NaLiTa$_{2}$O$_{6}$ in Fm$\bar{3}$m by LDA => electron effective mass 0.39 m_e
ZnSe in P6$_{3}$/mmc by PBEsol+D3(BJ) (remark: doubtful: it includes the strain energy of another functional's geometry) => total energy per atom referenced to the zinc-blende (B3) structure 219.9 meV/atom
Ca$_{2}$ZrHfO$_{6}$ in P4/mmm by HSE06@PBE => computed electronic band gap 5.30 eV
Ta$_{3}$Mo$_{3}$C$_{4}$ in P3m1 by PET-OMat-S (machine-learned potential) => C11 444.3 GPa, C12 158.2 GPa, C13 171.3 GPa, C33 441.2 GPa, C44 -46.80 GPa
Zr$_{5}$VN$_{6}$ in C2/m by MACE-MPA-0 (machine-learned potential) => Voigt–Reuss–Hill shear modulus 121.9 GPa, Hill-averaged Young's modulus 311.6 GPa, Poisson's ratio (Hill) 0.278, longitudinal sound speed in the polycrystalline material 7.564 km/s, polycrystalline shear wave velocity 4.193 km/s, Debye temperature Θ$_{D}$ from the average sound velocity 610.8 K
Hf4Zr2NbN7 in C2/m by MACE-MPA-0 (machine-learned potential) => bulk modulus B 267 GPa
Zn$_{2}$SSe in P3m1 by PBEsol => lowest zone-center optical phonon frequency (negative if imaginary) 61.07 cm^-1
YAlO$_{3}$ in R$\bar{3}$c by PBEsol => static dielectric constant 60.5 [measured: YAlO3 (Pnma): static permittivity 16 (300 K, at 10 GHz)]
Mn$_{2}$PBr in R3m, at 6 GPa by rev-vdW-DF2 => cell parameter a 3.360 Å, c-axis lattice parameter 20.88 Å, theoretical density 5.387 g/cm3, mean nearest-neighbor separation 2.336 Å, min. P–1NN distance 2.173 Å, maximum first-shell P–neighbour separation r$_{max}$ 2.173 Å
TaTi$_{2}$RuSi$_{4}$ in Pmmm by PET-OMat-S (machine-learned potential) => V/N 14.7 Å^3/atom
CaBi$_{2}$Pb in P4/mmm by BLYP (remark: without LO-TO splitting) => top zone-centre optical mode 109 cm^-1
SrSn2Si2 in P-3m1, +2.25% uniaxial strain along [0001], other dimensions held by PBE => energy difference ΔE with respect to the unstrained lattice 2.129 meV/atom, σ$_{uniaxial}$ (tensile > 0) 1.165 GPa
Hg$_{2}$TiSe$_{4}$ in I$\bar{4}$ by LDA => V/N 25.4 Å^3/atom
Ga$_{4}$P in P$\bar{4}$3m by r2SCAN+rVV10 => electronic density of states near the Fermi level (within about 0.2 eV) 0.342 states/eV per atom
CdCl2-type NiI2 in R-3m by LDA (remark: not the ground state; without LO-TO splitting) => top zone-centre optical mode 173 cm^-1
Nb$_{4}$N$_{5}$ in I4/m by PET-MAD-S 1.6 (machine-learned potential) => V/N 11.2 Å^3/atom [measured: volume 11.28 Å³/atom (diffraction)]
TlAlH$_{4}$ in I4/mcm by CHGNet 0.3.0 (machine-learned potential) => V/N 11.7 Å^3/atom
InAlNSb in P3m1 by SevenNet-l3i5 (machine-learned potential) => ΔE$_{f}$ 0.01 eV atom⁻¹
HfZrTi2O8 in C222, +1.2% uniaxial strain along [001] by MACE-MPA-0 (machine-learned potential) => V/N 13.2 Å^3/atom
PtS in P42/mmc, -0.75% biaxial strain in the (001) plane by PBE0@PBE => computed minimum direct band gap 2.390 eV [measured: PtS (tetragonal, B17, P42/mmc): band gap 0.64 eV (polycrystal, thermal gap, p-type)]
NbSiC$_{2}$ in P3m1 by PBE => electronic density of states near the Fermi level (within about 0.4 eV) 0.415 states/eV per atom
monoclinic HfO2 in P21/c by PBEsol => min. Hf–1NN distance 2.041 Å, maximum first-shell Hf–neighbour separation r$_{max}$ 2.229 Å
PbSi$_{5}$ in C2/m, +3% biaxial strain in the (010) plane by PBEsol => cell parameter a 18.07 Å, unit-cell edge length b 3.905 Å, c-axis lattice parameter 8.242 Å, theoretical density 4.079 g/cm3, mean nearest-neighbor separation 2.416 Å, min. Pb–1NN distance 2.652 Å
Li3VO4 in Pmn21, at 3 GPa by PBEsol (remark: doubtful) => harmonic mean of the directional hole effective masses 2.774 m_e